Ni$_2$HfSi$_2$ (space group I4/mmm, tetragonal), neutral hafnium-on-nickel antisite defect, 25-atom supercell; PBEsol; average outward movement of the atoms coordinating the defect site: 0.230 Å; greatest distance moved by any host atom: 0.237 Å
zinc-blende indium antimonide; PBE (remark: doubtful); polycrystalline longitudinal sound velocity: 3.213 km/s; transverse sound velocity v$_t$ of the polycrystalline aggregate: 1.601 km/s; Debye temperature from elastic wave velocities: 161.1 K [measured: longitudinal speed of sound = 3.8 km/s, transverse speed of sound = 1.91 km/s (293 K), Debye temperature = 208 K (zincblende, from elastic constants, referred to 0 K)]
In$_4$AuCo (space group R-3m, rhombohedral), (11-20) facet, 9.1 Å slab; r2SCAN (remark: doubtful: it includes the strain energy of another functional's geometry); specific surface energy: 0.89 J m⁻²
VTi$_2$C$_3$ (space group Immm, orthorhombic); GFN1-xTB (tight binding); bulk modulus K: 260 GPa
PbGeS3 (space group P21/c), sheet, 1 layer; rev-vdW-DF2; mean nearest-neighbor separation: 2.330 Å; vertical distance between the top and bottom atoms: 7.294 Å; cell parameter a: 6.869 Å; lattice parameter b: 10.33 Å
LaSi$_2$NbO$_8$ (space group I-4m2, tetragonal), neutral vacancy on the silicon sublattice (site 2 of 2), 36-atom supercell; PBEsol; average outward movement of the atoms coordinating the defect site: -0.219 Å; greatest distance moved by any host atom: 0.551 Å
rutile germania; r2SCAN; theoretical band gap E$_g$: 2.18 eV [measured: band gap = 4.6 eV (rutile, single crystal, spectroscopic ellipsometry)]
Cd2Zn3S3Se2 (space group R3m), (11-20) surface, 3.9 Å film; LDA; CBM depth below vacuum: 3.81 eV